In experiments on unstrained K2Hg3Ge2S8 (C2), the volume is 25.76 Å³/atom (293 K, diffraction). We ran GGA-PBEsol on β-K₂Hg₃Ge₂S₈ (-3% uniaxial deformation along [100]) and found that its average volume per atom is 25.7 Å3/atom. We ran MACE-MPA-0 (machine-learned potential) on TiZr3O8 (space group Pmmm) and found that its average volume per atom is 10.9 Å3/atom. We ran DFT-LDA on Sn4S7Se (space group Cm) and found that its average volume per atom is 21.9 Å3/atom. When NdFe4C (space group Pnma) is calculated with GGA-PBE, the average volume per atom is 13.0 Å3/atom. We ran GGA-PBEsol on tetragonal Sn₂GeSiO₈ (space group I4̄) and found that its average volume per atom is 10.1 Å3/atom. In the lab, unstrained LuRu3B2 (P6/mmm) shows a volume of 12.88 Å³/atom (diffraction). When LuRu3B2 (space group P6/mmm) (+1.5% biaxial strain in the (0001) plane) is calculated with PET-OMat-S (machine-learned potential), the average volume per atom is 13.3 Å3/atom. We ran SevenNet-l3i5 (machine-learned potential) on orthorhombic Hf₂ZrNbO₈ (space group Pmm2) (under biaxial strain of +1.5% in the (001) plane) and found that its average volume per atom is 11.7 Å3/atom. We ran GGA-PBEsol on tetragonal ScTaPd₆ (space group P4/mmm) (+3% uniaxial deformation along [110]) and found that its average volume per atom is 15.3 Å3/atom. When monoclinic In₇GaTe₄Se₄ (space group Pm) (+2% uniaxial deformation along [100]) is calculated with r²SCAN+D3(BJ), the average volume per atom is 32.4 Å3/atom. We ran r²SCAN on tetragonal titanium orthosilicate (space group I4₁md) and found that its average volume per atom is 9.2 Å3/atom. Experiment gives SrMg2 (P63/mmc) a volume of 31.40 Å³/atom (diffraction). When C14 SrMg₂ (space group P6₃/mmc) is calculated with GGA-PBEsol, the average volume per atom is 30.4 Å3/atom. We ran GFN1-xTB (tight binding) on hexagonal Mo₂SSe₃ (space group P6̄m2) (remark: doubtful: it relaxed to a cell whose proportions differ from the given one's by over 8%) and found that its average volume per atom is 19.6 Å3/atom.